First-principles data

TiPtSi2 [Pmn21], (0 1 0)-oriented surface, 16.7 Å slab; r2SCAN; workfunction: 4.0 eV
AlSiCN [P3m1], vanadium-on-Si substitution, 1-in-18 replacement; r2SCAN; total spin moment m_s of the cell: 1 μ_B; highest spin moment of any atom: 0.816 μ_B
cubic perovskite BaMoO3 [Pm-3m], point defect Sc_Ba, 14.3% Sc-doped; r²SCAN+SOC (remark: doubtful: the cell's symmetry or starting geometry may have kept it from a lower structure); density of electronic states g(E) within roughly 0.4 eV on either side of the Fermi level: 0.494 states/eV per atom
LaTl2BiSe4 [P2/m], neutral Bi vacancy, 32-atom cell; HSEsol; calculated widest band gap in the vicinity of the Fermi level: 0.907 eV
Ag2GaAl4 [R-3m], (11-20)-oriented surface, 7.5 Å slab; r²SCAN+D3(BJ); workfunction: 4.3 eV
NpB2C [R-3m]; BEEF-vdW; density of electronic states g(E) within roughly 0.4 eV on either side of the Fermi level: 1.061 states/eV per atom; spin polarization P close to the Fermi level: 75.12 %; highest spin moment of any atom: 3.326 μ_B [lab value: ordered moment = 1.05 μB (for Np, 4 K, 237Np Mössbauer spectroscopy)]
ZrIr2Cu [P4/mmm], neutral C interstitial, 32-atom cell; r²SCAN+SOC; density of electronic states g(E) within roughly 0.4 eV on either side of the Fermi level: 0.460 states/eV per atom
orthorhombic perovskite CaVO3, (1 0 0)-oriented surface, 10.6 Å slab; HSE06; highest spin moment of any atom: 1.431 μ_B
SrNiGa3 [I4mm], (1 0 0)-oriented surface, 8.5 Å slab; HSE12s; workfunction: 3.7 eV
D022 NbPd3 [I4/mmm], point defect Al_Pd (site 2 of 2), 1-in-27 replacement; PBEsol; substitution energy E_sub: -0.2 eV
Cs4BeP2 [R-3m], neutral point defect V_Be, 28-atom simulation cell, with respect to the elemental phases; PBEsol; E_f: 1.2 eV
RuCo4Cu4 [I4/mmm]; r2SCAN; density of electronic states g(E) within roughly 0.4 eV on either side of the Fermi level: 0.722 states/eV per atom; spin polarization P close to the Fermi level: -55.89 %; highest spin moment of any atom: 1.999 μ_B
platinum ditelluride [P63mc], ultrathin sheet, 3 ML; rev-vdW-DF2 (remark: doubtful); workfunction: 4.3 eV [lab value: PtTe2 (1T, P-3m1): work function = 4.65 eV (single crystal, (001) face, ultraviolet photoelectron spectroscopy)]
CuPN2 [I-42d], B substituting for P, 1 in 8; PBEsol; calculated widest band gap in the vicinity of the Fermi level: 1.863 eV; calculated HOMO-LUMO gap: 0.000 eV
AgCu4Al3 [Pmma], neutral point defect Ag_Al (site 1 of 3), 32-atom simulation cell, with respect to the elemental phases; LDA (remark: doubtful: it includes the strain energy of another functional's geometry); E_f: 0.5 eV
SrAg2GaSn [Imm2], (0 1 0)-oriented surface, 6.7 Å slab; BLYP (remark: doubtful); density of electronic states g(E) within roughly 0.2 eV on either side of the Fermi level: 0.430 states/eV per atom
VSe2 [P-6m2], Bi substituting for Se (site 1 of 4), 1 in 24; rVV10; density of electronic states g(E) within roughly 0.4 eV on either side of the Fermi level: 0.542 states/eV per atom; spin polarization P close to the Fermi level: -38.59 %; total spin moment m_s of the cell: 10.2 μ_B; highest spin moment of any atom: 0.919 μ_B
V3CoNi2 [P4/mmm], (110) surface, 7.1 Å film; HSE06; calculated band-gap energy: 0.0 eV
ordered AgGaSe0.75S1.25 [P1]; PBEsol; v_L (polycrystal): 4.242 km/s; transverse sound velocity v_t of the polycrystalline aggregate: 1.996 km/s; Debye characteristic temperature from elastic data: 238.1 K
CsNaZnS2 [C2/c], (0 0 1)-oriented surface, 8.2 Å slab; PBEsol; surface energy γ: 0.4 J m⁻²
YbIr [Pm-3m], (110) surface, 13.9 Å film; HSE06 (remark: doubtful: it includes the strain energy of another functional's geometry); surface energy γ: 1.2 J m⁻²
MAX-phase Ti2GaC, point defect Mg_Ti, 1-in-16 replacement; r²SCAN+SOC; density of electronic states g(E) within roughly 0.4 eV on either side of the Fermi level: 0.391 states/eV per atom
Pt2OCl2 [I41/amd]; HSE06; average electron effective mass: 1.27 m_e
Ga2AlN3 [P-4m2], neutral point defect V_N (site 1 of 3), supercell of 48 atoms; r2SCAN; highest spin moment of any atom: 0.056 μ_B